DFT results

Q: What does r2SCAN+D3(BJ) give for a Br atom occupying a Se lattice site (site 2 of 4) in Ta$_7$Se$_{12}$ [C2/m, #12] (1 in 24)?
A: The lattice constant a is 5.945 Å, the lattice constant b is 10.29 Å, the lattice constant c is 13.16 Å, the mean distance from the doped site to its 4 nearest neighbours is 2.695 Å and the change in volume per atom is 0.153 %.

Q: What does r2SCAN give for Y2Ir3Ga [R-3m]?
A: The lattice constant a is 5.546 Å and the lattice constant c is 12.06 Å.

Task: estimate the PBEsol result for a Sn atom occupying a Sb lattice site in La$_6$RhSb$_2$ [P31m, #157] (1 in 6).
Answer: lattice constant a 8.610 Å, lattice constant c 4.132 Å, mean distance from the doped site to its 9 nearest neighbours 3.336 Å and change in volume per atom 0.254 %

Q: What does r2SCAN give for Pb substituting for Si (3-fold site) in Sc2FeSi2 [C2/m] (1 in 12)?
A: The lattice constant a is 9.946 Å, the lattice constant b is 4.022 Å, the lattice constant c is 9.442 Å, the mean distance from the doped site to its 3 nearest neighbours is 2.542 Å and the change in volume per atom is 3.140 %.

Task: estimate the HSE06 result for hexagonal Na$_2$CO$_3$.
Answer: lattice constant a 5.218 Å, lattice constant c 6.281 Å, density 2.377 g/cm³, mean distance to the nearest neighbour 1.680 Å and mean distance from Na to its 6 nearest neighbours 2.478 Å
Experimentally, Na2CO3 (P63/mmc) has a = 5.22, c = 6.75 Å (α, Na2SO4(I) type, high-temperature hexagonal phase). Experimentally, Na2CO3 (C2/m) has a density of 2.5 g/cm³ (298 K).

Task: estimate the r2SCAN result for a C atom occupying a Se lattice site in Y$_5$NiSe$_4$ [I4/m, #87] (1 in 12).
Answer: lattice constant a 9.000 Å, lattice constant c 5.756 Å, mean distance from the doped site to its 6 nearest neighbours 2.576 Å and change in volume per atom -2.347 %

Task: estimate the r2SCAN result for beta-MoSi2 [P6222].
Answer: lattice constant a 4.587 Å and lattice constant c 6.581 Å
Measurements on it find a = 4.642, c = 6.529 Å (hexagonal C40, metastable phase).

Task: estimate the r2SCAN result for Mo$_2$CoNi$_2$Si$_4$ [P-3m1, #164].
Answer: lattice constant a 3.777 Å, lattice constant c 10.07 Å, density 6.413 g/cm³, mean distance to the nearest neighbour 2.339 Å and shortest distance between two atoms 2.266 Å

Q: What does PBEsol give for Ba4GeP [P4/mmm]?
A: The lattice constant a is 5.456 Å and the lattice constant c is 7.698 Å.

Task: estimate the r2SCAN result for a Mo atom occupying a Hf lattice site (site 1 of 3) in Hf$_5$C$_4$N [C2/m, #12] (1 in 15).
Answer: lattice constant a 5.638 Å, lattice constant b 16.25 Å, lattice constant c 3.250 Å, mean distance from the doped site to its 6 nearest neighbours 2.295 Å and change in volume per atom -1.183 %

Task: estimate the r2SCAN result for BiSeI [Pnma, #62].
Answer: lattice constant a 8.962 Å, lattice constant b 4.259 Å, lattice constant c 11.03 Å, density 6.548 g/cm³, mean distance to the nearest neighbour 2.889 Å and shortest distance between two atoms 2.718 Å
When BiSeI (Pnma) is measured, a = 8.707, b = 4.22, c = 10.584 Å (on the paper's own axes) and the density is 7.16 g/cm³ (298 K, X-ray).

Q: What does r2SCAN give for ordered ZnS$_{0.75}$Te$_{0.25}$ [Amm2, #38]?
A: The lattice constant a is 3.948 Å, the lattice constant b is 7.899 Å and the lattice constant c is 11.13 Å.